Calculated properties

[r2SCAN] Sb6MoO12 in R-3 (remark: doubtful): hole effective mass (harmonic mean over directions) = 1.220 mₑ
[HSE06] VSn3S4Te4 in P3m1: net magnetization = 0.14 μB per atom
[MACE-MPA-0 (machine-learned potential)] trigonal Mn3Hg3S4Te2 in P3m1: VRH shear modulus G = 12.77 GPa, modulus of elasticity (Hill average) = 34.55 GPa, c11 = 60.92 GPa, c12 = 34.84 GPa, c13 = 27.70 GPa, c33 = 53.62 GPa
[HSE06] PbGeBr4 in P2/m: calculated band gap = 2.99 eV
[r2SCANh] wurtzstannite copper zinc silicon selenide: calculated band gap = 1.61 eV; vs experiment: band gap = 2.2 eV (wurtz-stannite, indirect, E parallel to c, extrapolated to 0 K)
[PBEsol+DMFT] rhombohedral TiSn3S7Se in R3m, -1% [0001] uniaxial strain: largest long-lived d-shell local moment in the paramagnetic state = 0.041 μB, largest instantaneous d-shell moment m_inst = 1.393 μB
[r2SCAN+D3(BJ)-ATM+SOC] C6Br6 in P21/c, +1.5% biaxial strain in the (100) plane: hole effective mass (harmonic mean over directions) = 2.344 mₑ
[PET-MAD-S 1.6+D3(BJ) (machine-learned potential)] AlTe in C2/m: average volume per atom = 31.6 A^3/atom
[MACE-MPA-0 (machine-learned potential)] URhSb in F-43m: average volume per atom = 22.9 A^3/atom
[r2SCAN+SOC] Ta3Nb2W3 in Immm: density of states N(E) averaged over approximately EF ± 0.2 eV = 0.875 states/eV per atom
[HSE06] Ti4Mo in R-3m: formation energy from the elements = -0.01 eV per atom
[PET-OMAD-S (machine-learned potential)] Cr3Ge in Pm-3n, -3% biaxial strain in the (111) plane: energy relative to the unstrained structure = 30.48 meV/atom, direction-averaged in-plane stress σip (positive for tension) = -14.85 GPa
[PBEsol] triclinic CaC2 (calcium carbide) in P-1, P-1 (form 1) before relaxation: average volume per atom = 15.5 A^3/atom; vs experiment: volume = 16.32 Å³/atom (diffraction)
[r2SCAN] tetragonal BaSrMg2Si2 in P4mm, -3.6% [100] uniaxial strain: c-axis length = 7.849 angstrom, crystal density = 3.429 g/cm³, average nearest-neighbour interatomic distance = 2.949 angstrom, d_min(Si–first shell) = 2.737 angstrom, maximum distance from Si to its first-shell neighbors = 2.839 angstrom, average Poisson strain = 0.846 %
[rVV10] triclinic BiPbF7 in P-1: formation energy from the elements = -2.14 eV per atom
[PET-OMat-S (machine-learned potential)] CoPtNi6Si8 in Pm: average volume per atom = 12.5 A^3/atom
[HSE06] K2CrSe2 in Ibam (remark: not the ground state; doubtful: it relaxed to a cell whose proportions differ from the given one's by over 8%): formation energy from the elements = -1.07 eV per atom
[HSE06] monoclinic In4AlN3As2 in Cm, -2% [010] uniaxial strain: calculated band gap = 0.00 eV
[MS1] In5AlAs4Sb2 in P3m1: average volume per atom = 29.8 A^3/atom
[rev-vdW-DF2] monoclinic NbHfPt2Se8 in C2/m: density of states N(E) averaged over approximately EF ± 0.4 eV = 0.298 states/eV per atom
[PBEsol] RuPt in Pm-3m (remark: doubtful: the cell is unstable against strain in DFT): c11 = 169.7 GPa, c12 = 357.3 GPa, c44 = 200.0 GPa
[PET-OMat-S (machine-learned potential)] tetragonal Co4ZnAl3 in P4/mmm (remark: without LO-TO splitting): highest-frequency Γ mode without LO–TO splitting = 396 cm⁻¹
[r2SCAN+D3(BJ)] tetragonal CHN in I4mm, at 2 GPa: average volume per atom = 10.9 A^3/atom
[HSE06+D3] tetragonal CTe2 (carbon ditelluride) in P42/mnm (remark: doubtful): electron effective mass m* = 0.74 mₑ